First-principles data

Compound & Symmetry & Case & Functional & Remark & Result & measured \\
\hline
Ni$_2$Pt$_6$GeSi$_3$ & #6 & - & LDA & doubtful: the cell and its end members may not have kept one structure & formation energy referenced to the Pm phases of Ni$_8$GeSi$_3$ and Pt$_8$GeSi$_3$ 48.01 meV/atom & - \\
ScAl$_2$InO$_6$ & #8 & - & MACE-MPA-0 (machine-learned potential) & - & polycrystalline shear wave velocity 3.547 km s⁻¹; Debye temperature derived from elastic moduli 527.1 K & - \\
SiO2 & Cc & - & PBEsol & - & separation of the closest pair of atoms 1.612 Å & - \\
In$_3$Al$_2$GaSb$_6$ & #5 & - & PBEsol & - & ρ$_{calc}$ 5.229 g cm⁻³; mean NN distance 2.709 Å; a-axis length 14.18 Å; lattice parameter b 6.317 Å; c lattice constant 8.969 Å; ∠(a, c) of the conventional cell 108.6 degrees & - \\
CdHgZn$_2$Se$_3$S & #6 & - & MACE-MPA-0+D3(BJ) (machine-learned potential) & - & cell volume per atom 25 Å^3/atom & - \\
θ-Al$_2$O$_3$ & - & neutral Al vacancy (VAl) (6-fold site), 30-site supercell & PBE & - & net μ$_{spin}$ per cell 2.999 μB; max. atomic spin moment m$_s$ 0.435 μB & - \\
Si$_2$C$_3$ & #166 & B replacing C (BC) (next to 4 Si), with 5.56% boron & GFN1-xTB (tight binding) & - & calculated largest energy gap near the Fermi level 0.473 eV; calculated E$_{LUMO}$ − E$_{HOMO}$ 0.000 eV & - \\
MgCd$_2$ZnTe$_4$ & #38 & Bi replacing Te (BiTe) (next to 2 Cd, 1 Mg and 1 Zn), 1 out of 16 & r2SCAN+D3(BJ) & doubtful: the moment doesn't fit the electron count, so bands are partly filled on this k-mesh & net μ$_{spin}$ per cell 0.752 μB; max. atomic spin moment m$_s$ 0.135 μB & - \\
CoNiGe2 & Pmc21 & (010) surface, 6.0 Å film & LDA & - & calculated energy band gap 0.0 eV & - \\
(010)-oriented Mn$_2$V$_2$O$_7$ surface & #12 & 8.5 Å thick layer & LDA & - & surface energy σ 0.9 J m-2 & - \\
Au$_5$CuSn$_6$ & #164 & neutral Sn vacancy (VSn) (site 1 of 3), 36-site supercell & PBEsol & - & electronic DOS in a window of about ±0.4 eV centered on the Fermi energy 0.360 states/eV per atom & - \\
B20 RuGe & #198 & - & HSE06 & doubtful: the step to a band edge, which was taken from another method's bands, may not hold here & calculated min. direct gap 0.658 eV & band gap = 0.15 eV (B20 cubic, ceramic, electrical resistivity) \\
ZrTaN2 & P-6m2 & - & PBE & - & electronic DOS in a window of about ±0.4 eV centered on the Fermi energy 0.368 states/eV per atom; G$_{VRH}$ 163.7 GPa; modulus of elasticity (Hill average) 412.4 GPa; elastic constant C$_{11}$ 534.9 GPa; elastic constant C$_{12}$ 172.0 GPa; elastic constant C$_{13}$ 150.0 GPa & - \\
(311)-oriented antifluorite Be$_2$B surface & #225 & 11.0 Å thick layer & PBE & - & surface energy σ 3.0 J m-2 & - \\
SnGeO$_2$ & #129 & neutral Ge on the Sn site (GeSn), -0.75% biaxial strain in the (001) plane, 32-atom supercell & rev-vdW-DF2 & - & mean outward displacement of first-shell atoms from the defect site -0.062 Å; maximum change in position of a host atom 0.062 Å & - \\
Fe$_4$PbAs & #99 & - & PBEsol & - & net magnetic moment μ 1.5 μB per atom & - \\
(100)-oriented YAlO$_3$ surface & #62 & 5.3 Å thick layer & PW91 & - & electron affinity 2.3 eV & - \\
WMoTe$_4$ & #8 & - & PET-OMat-S+D3(BJ) (machine-learned potential) & - & bulk modulus K 50 GPa & - \\
(110)-oriented CoCuAl$_2$ surface & #123 & 8.1 Å thick layer & PBEsol & - & surface energy σ 1.8 J m-2 & - \\
Ga2NP & P3m1 & - & PBE & - & a-axis length 3.555 Å; c lattice constant 5.899 Å & - \\
(11-20)-oriented ScP surface & #194 & 7.4 Å thick layer & PBEsol & - & surface energy σ 1.5 J m-2 & - \\
AlGa$_2$InO$_6$ & No. 146 & - & PBE & - & electron effective mass m* 0.23 m₀ & - \\
(100)-oriented InGaTe$_5$ surface & #82 & 7.9 Å thick layer & PBEsol & - & calculated min. direct gap 1.195 eV & - \\
BiSbSeTe$_2$ & #11 & 2D sheet, layer number N = 1 & PBE+D3(BJ) & - & cleavage energy E$_{cl}$ 0.4 J m-2 & - \\